First-principles data

With HSE06 hybrid DFT, we obtain for the aluminum chromium oxide AlCrO3 (R-3, #148) a calculated Eg (direct) of 5.37 eV. Calculations on the niobium oxide Nb4O5 (P42/nmc, #137) with HSE06 hybrid DFT yield a calculated Eg (direct) of 0.90 eV. With HSE06 hybrid DFT, we obtain for the hafnium zirconium nitride Hf2ZrN4 (Cmcm, #63) a calculated Eg (direct) of 1.00 eV and a calculated band gap including spin-orbit coupling of 0.74 eV. Calculations on the scandium indium sulfide ScIn3S6 (R3, #146) with r2SCANh yield a calculated Eg (direct) of 2.62 eV, a calculated band gap including spin-orbit coupling of 2.48 eV, a crystallographic density Dx of 4.41 g/cm3 and a formation energy with respect to competing phases of 40 meV/atom. In the lab, Bi2OS2 (P4/nmm) shows an optical gap of 0.99 eV (from a Tauc plot that assumes a direct transition, at an unstated temperature, by diffuse reflectance, on a powder). Calculations on Bi2OS2 (P4/nmm, #129) with HSE06 hybrid DFT yield a calculated Eg (direct) of 1.28 eV. Calculations on the indium telluride In2Te5 (Cc, #9) with HSE06+D3 yield a calculated Eg (direct) of 1.55 eV, a calculated band gap including spin-orbit coupling of 1.29 eV, a crystallographic density Dx of 6.30 g/cm3 and a formation energy with respect to competing phases of 0 meV/atom. With HSE06 hybrid DFT, we obtain for the aluminum tantalum oxide AlTaO3 (C2/m, #12) a calculated Eg (direct) of 1.37 eV and a calculated band gap including spin-orbit coupling of 0.93 eV. Calculations on Ca3La2Ag2ZrF18 (P3, #143) (no spin) with PBE0 yield a calculated Eg (direct) of 6.73 eV and a crystallographic density Dx of 4.81 g/cm3.